First-principles data

[PBEsol] Ag3VS3Te (space group R3m): atomic volume = 26 Å3/atom
[PBEsol] CrRh2In (space group I4/mmm): atomic volume = 15 Å3/atom
[r2SCAN] Ba2TiOS3 (space group Immm): atomic volume = 23 Å3/atom
[rev-vdW-DF2] ZrSn2PtS8 (space group P3m1), +3% uniaxial strain along [1-100]: atomic volume = 22 Å3/atom
[MACE-MPA-0 (machine-learned potential)] Cu2MgSnSTe3 (space group Cm): atomic volume = 28 Å3/atom
[PBEsol] CoHgF2 (space group R-3m), spins parallel: atomic volume = 15 Å3/atom
[PBEsol] InBPSb (space group P3m1): atomic volume = 21 Å3/atom
[HSE06] Ni3Fe (space group I4/mmm) (remark: doubtful): atomic volume = 11 Å3/atom; vs experiment: Ni3Fe (Pm-3m): volume = 11.14 Å³/atom (diffraction)
[HSE06] Rb2GeBr4 (space group I4/mmm): atomic volume = 38 Å3/atom
[rev-vdW-DF2] HfMoSeTe3 (space group P-6m2): atomic volume = 26 Å3/atom
[M06-SX] Ga2AlAs2Sb (space group P3m1): atomic volume = 25 Å3/atom
[PET-MAD-S 1.6 (machine-learned potential)] CsRbBr2I4 (space group R-3m): atomic volume = 45 Å3/atom